Within r2SCAN+D4, Y4Th3Te12 (space group Cm) is found to have a V/N of 37.5 Å³ per atom.
Within r2SCAN, GeSi (space group R-3m) is found to have a V/N of 21.4 Å³ per atom.
C1 N2 Sn1 (space group Cm) was studied in r2SCAN+rVV10, where its V/N equals 18.3 Å³ per atom.
Within r2SCAN, Fe2 Mn6 N9 Nb1 (space group C2/m) is found to have a V/N of 9.4 Å³ per atom.
Within r2SCAN+rVV10, Ba1 Be4 N4 Sr1 (space group P4/nbm) is found to have a V/N of 12.5 Å³ per atom.
As9 Mg1 Mn1 Sb3 Sn6 Zn4 (space group P1) was studied in r2SCAN+rVV10, where its V/N equals 27.0 Å³ per atom.
Within r2SCAN, Cr1 Ni2 (space group C2/m) is found to have a V/N of 11.3 Å³ per atom.
Ag15InSn7TcSe8S16 (space group P1) was studied in r2SCAN, where its V/N equals 25.6 Å³ per atom.
Within HSE06, Bi8 In3 Ir1 O28 Sb1 Ta3 (space group P1) is found to have a V/N of 14.2 Å³ per atom.
Within r2SCAN+rVV10, Bi2 Cd1 O4 (space group P42/mbc) is found to have a V/N of 17.9 Å³ per atom. As measured, Bi2 Cd1 O4 (I41/amd) has a volume of 17.49 Å³/atom (293 K, diffraction).
Within r2SCAN, Ge4 Y3 (space group Cmcm) is found to have a V/N of 22.2 Å³ per atom.
Within r2SCAN+rVV10, Al6 Cs1 N4 O4 Rb1 (space group C222) is found to have a V/N of 12.5 Å³ per atom.
Co2 K1 Nd2 Si2 (space group I4/mmm) was studied in r2SCAN+rVV10, where its V/N equals 25.2 Å³ per atom.
Within r2SCAN, Nd1 O6 Rb3 Sb2 (space group P-3m1) is found to have a V/N of 21.1 Å³ per atom.
Within r2SCAN, Hf2 N9 Ta6 (space group Amm2) is found to have a V/N of 12.3 Å³ per atom.
Within r2SCAN+rVV10, Ba2 K2 O3 (space group R-3m) is found to have a V/N of 20.9 Å³ per atom.
Al1 B6 Eu1 O18 Sr5 Y1 (space group P1) was studied in r2SCAN, where its V/N equals 12.1 Å³ per atom.
Within HSE06, RbLaO2 (space group R-3m) is found to have a V/N of 19.8 Å³ per atom. As measured, it has a volume of 19.82 Å³/atom (diffraction).
Within r2SCAN+rVV10, Cs1 Hf6 Sb4 Si6 Te2 (space group Cmcm) is found to have a V/N of 24.9 Å³ per atom.
NbMo3O11 (space group P21/m) was studied in r2SCAN+U+rVV10, where its V/N equals 15.1 Å³ per atom.
Within r2SCAN+U, ZnV2O4(OH)2 (space group Pnma) is found to have a V/N of 9.4 Å³ per atom.
Within r2SCAN, Al1 Na2 O2 Sc5 Sn2 (space group I4/mmm) is found to have a V/N of 20.8 Å³ per atom.
B7 Bi1 O12 (space group P1) was studied in r2SCAN, where its V/N equals 11.6 Å³ per atom.
Within r2SCAN, Al3 Mn2 Si1 (space group C2) is found to have a V/N of 13.3 Å³ per atom.
Within r2SCAN+rVV10, Ca4 Ge1 S4 Se1 (space group P21/m) is found to have a V/N of 22.8 Å³ per atom.
F3 Pb1 (space group Cmme) was studied in r2SCAN+rVV10, where its V/N equals 14.2 Å³ per atom.
CsLaTe2 (space group Pmmn) was studied in r2SCAN+rVV10, where its V/N equals 42.6 Å³ per atom.
O6 Pb1 Ti2 (space group C2/m) was studied in r2SCAN, where its V/N equals 12.1 Å³ per atom.
Within r2SCAN, CsIn9As8Te2 (space group I-4m2) is found to have a V/N of 30.8 Å³ per atom.
Cu1 O6 V2 (space group P21/c) was studied in HSE06, where its V/N equals 12.9 Å³ per atom.
Ga2 N4 Si1 Zn1 (space group Pmn21) was studied in HSE06, where its V/N equals 10.8 Å³ per atom.
Within r2SCANh, In1 Mg11 S8 Se4 (space group P1) is found to have a V/N of 24.1 Å³ per atom.